formula	symmetry	case	method	remark	result	experiment
Pd2AgSn	Fm-3m	(110) surface, 6.8 Å film	r2SCAN	-	electron work function 4.61 eV	-
Li3PrSb2 (10-10) surface	P-3m1, trigonal	3.9 Å slab	PBEsol+U+SOC	-	N(E) within ~0.2 eV of EF 0.433 states/eV per atom; maximum local spin moment 1.918 μB; maximum absolute local orbital moment 1.802 μB	-
ε-Fe5Al8	-	Co incorporated on the Fe sublattice (Co_Fe) (12-fold site), substitution level 1/10	HSE06	-	N(E) within ~0.4 eV of EF 0.281 states/eV per atom; spin polarization near the Fermi level -9.18 %; total spin magnetic moment of the cell 19 μB; maximum local spin moment 2.644 μB	-
Ca3V2O7	I4/mmm, tetragonal	-	PBEsol+DMFT	-	largest long-lived d-shell local moment in the paramagnetic state 0.393 μB; largest instantaneous d-shell magnetic moment 1.569 μB; quasiparticle mass enhancement 1.624	-
Fe5Rh	P-3m1	neutral Fe vacancy (site 3 of 3), 36-atom cell	PBEsol	-	average displacement of first-nearest-neighbor atoms away from the defect site -0.023 angstrom; maximum change in position of a host atom 0.068 angstrom	-
pseudobrookite-type dialuminium titanium pentaoxide	-	Ru incorporated on the Al sublattice (Ru_Al), substitution level 1/12	r2SCAN+rVV10	-	total spin magnetic moment of the cell 1 μB; maximum local spin moment 0.665 μB	-
BaTiN2	P4/nmm	neutral H interstitial, 32-atom cell	DD-RSH-CAM	doubtful	total spin magnetic moment of the cell 0.000 μB; maximum local spin moment 0.000 μB	-
LaPdNi3B	P6/mmm, hexagonal	neutral vacancy on the La sublattice (V_La) (6-fold site), periodic cell with 36 atoms	HSE06	-	N(E) within ~0.4 eV of EF 0.252 states/eV per atom	-
Mg2Cd2Se3Te	Cm, monoclinic	neutral vacancy on the Cd sublattice (V_Cd) (next to 2 Se and 2 Te), periodic cell with 32 atoms	HSE06	-	average displacement of first-nearest-neighbor atoms away from the defect site -0.397 angstrom; maximum change in position of a host atom 0.792 angstrom	-
BaCu	R-3m	Sr substituting for Ba, 1 in 14	BEEF-vdW	doubtful: it includes the strain energy of another functional's geometry	energy of substitution -0.01 eV	-
Zr2Ta3C5 (110) surface	I4/mmm, tetragonal	9.1 Å slab	r2SCAN	-	average nearest-neighbor distance ⟨dNN⟩ 2.173 angstrom; geometric slab thickness excluding atomic radii 7.043 angstrom; separation of the closest pair of atoms 2.027 angstrom	-
RuCuZn2	R-3m, rhombohedral	-	SevenNet-l3i5 (machine-learned potential)	-	ΔHf 0.00 eV atom⁻¹	-
InSbSe	-	Pb incorporated on the Sb sublattice (Pb_Sb) (site 2 of 2) in a sheet, substitution level 1/12	r2SCAN+rVV10	-	total spin magnetic moment of the cell 1 μB; maximum local spin moment 0.116 μB	-
Fe5Co3Ni2	C2/m, monoclinic	-	PBEsol+DMFT	-	largest long-lived d-shell local moment in the paramagnetic state 2.427 μB; largest instantaneous d-shell magnetic moment 2.682 μB	-
B5P2AsSb2 (100) surface	C2, monoclinic	7.7 Å slab	SCAN	-	electron affinity (EA) 4.59 eV	-
monoclinic lanthanum orthotantalate	P21/c, monoclinic	-	HISS	-	calculated widest gap in the density of states around EF 5.935 eV; calculated gap between the highest occupied and lowest unoccupied levels 5.935 eV	-
SnCdHg2Se4	I-42m	-	HSE06	-	V/N 31.5 A^3/atom	-
InSbS	C2/m, monoclinic	sheet, 4 ML	HSEsol	-	calculated Eg (direct) 1.762 eV	-
Mg3In2SnO8	Cm, monoclinic	neutral vacancy on the Mg sublattice (V_Mg) (site 1 of 3), 28-atom simulation cell, with respect to the elemental phases	MACE-MPA-0+D3(BJ) (machine-learned potential)	-	ΔEf 8.24 eV	-
uranium diboride (UB2)	P6/mmm, hexagonal	(11-20) surface plane, 10.7 Å slab	PBEsol	-	electron work function 3.74 eV	UB2 (P6/mmm): work function 3.3 eV (extrapolated to 0 K from linear high-temperature dependence)
CsRb3Zn2Sn2	Pm, monoclinic	Ga incorporated on the Zn sublattice (Ga_Zn), substitution level 1/8	r2SCAN+D3(BJ)-ATM	doubtful: it includes the strain energy of another functional's geometry	energy of substitution 0.17 eV	-
Cd2Si2PAs3	C2, monoclinic	-	r2SCAN	-	average nearest-neighbor distance around Si (CN = 4) 2.338 angstrom	-
Ba5Pb3O8	I4mm	-	r2SCAN+D3(BJ)	-	average electron effective mass 2.30 m₀	-
Zr2Ni2Ag	P4/mbm, tetragonal	-	HSE06	-	N(E) within ~0.2 eV of EF 0.573 states/eV per atom	-
CaAuBiSe3 (010) surface	P21/m, monoclinic	4.0 Å slab	GW (G0W0 from PBEsol)	-	calculated VBM–CBM gap 2.65 eV	-
Ti3Te4	-	(110) film, about 7 Å thick, with Se for the outermost Te	r2SCAN	-	net magnetic moment μ 0.40 μB/atom	-
Sc5InN6	Pmmm	neutral N interstitial, 48-atom cell, from the pure elements	r2SCAN+D3(BJ)	-	ΔEf 3.79 eV	-
Ti6NO	P-31c, trigonal	neutral vacancy on the O sublattice (V_O), 64-atom simulation cell, with respect to the elemental phases	MACE-MPA-0 (machine-learned potential)	-	ΔEf 5.94 eV	-
AgCu2BiF8	I-4	neutral F vacancy (site 1 of 2), 24-atom cell, from the pure elements	LDA	doubtful: it includes the strain energy of another functional's geometry	ΔEf 1.92 eV	-
theta-aluminum(III) oxide	-	-	TASK	-	calculated widest gap in the density of states around EF 7.182 eV; calculated gap between the highest occupied and lowest unoccupied levels 7.182 eV	band gap 7.4 eV (θ)
Mn3Co2	-	(001) film, about 9 Å thick ({11-21} on the underlying hexagonal axes)	PBEsol	doubtful	a-axis lattice constant 4.250 angstrom; b-axis lattice constant 8.135 angstrom; average nearest-neighbor distance ⟨dNN⟩ 2.308 angstrom; separation of the outermost nuclei along the surface normal 8.008 angstrom	-
barium magnesium tetrafluoride (BaMgF4)	Cmcm, orthorhombic	(010) surface plane, 21.6 Å slab	r2SCAN	-	calculated Eg (direct) 7.696 eV	bulk BaMgF4 (Cmc21): optical gap 9.5 eV (absorption onset from transmission and excitation spectra)